Computed values

When the (11-20) surface of ordered Ga0.25In0.75As (R3m) (4.3 Å thick layer) is calculated with DFT (PBE), the ionization energy is 5.1 eV.
We ran DFT (PBE) on the (11-20) surface of ScAlN2 (P3m1) (5.0 Å film) and found that its ionization energy is 4.3 eV.
We ran r2SCAN meta-GGA on silver at the copper position in Al2Cu (P-3m1) (substitution level 1/9) (remark: doubtful) and found that its electronic DOS in a window of about ±0.4 eV centered on the Fermi energy is 0.245 states/eV per atom.
When ZrTiBr2 (P3m1) is calculated with PBE+D3(BJ), the mean atomic volume is 22 Å³/atom.
When S2Se2TeZn5 (I-4m2) is calculated with r2SCAN meta-GGA, the cell length a is 4.008 Å and the c is 27.98 Å.
When the (010) surface of mohite (dicopper tin trisulfide) (11.4 Å thick layer) is calculated with DFT (PBE), the electron work function is 5.0 eV.
We ran DFT (PBE) on a (010)-oriented film of ZrO2 (zirconia) (approximately 8 Å thick, with W on the outermost Zr sites) and found that its EA is 4.0 eV.
We ran DFT (PBEsol) on the (100) surface of PtSi2Ti (Pmn2_1) (8.1 Å thick layer) (remark: doubtful: it includes the strain energy of another functional's geometry) and found that its E_surf is 1.3 J/m².
As measured, SiO2 (amorphous) has an electron affinity of 0.9 eV (300 K, approximate). We ran DFT (PBE) on the (0001) surface of low quartz (silica) (5.5 Å thick layer) and found that its EA is 4.7 eV.
Experimentally, Li (P63/mmc) has a volume of 21.34 Å³/atom (78 K, diffraction). We ran MEAM (force field) on hcp lithium and found that its mean atomic volume is 21 Å³/atom.
When a (001) film of Al2Si2O7 (about 9 Å thick (on the ordered crystal's own axes), with Sc for the outermost Al) is calculated with DFT (PBEsol), the EA is 1.0 eV.
In the lab, bulk AlN (adamantine, P63mc) shows a band gap of 6.2 eV (300 K). When the (11-20) surface of wurtzite AlN (P63mc) (9.4 Å film) is calculated with DFT (PBE), the calculated bandgap energy is 3.0 eV.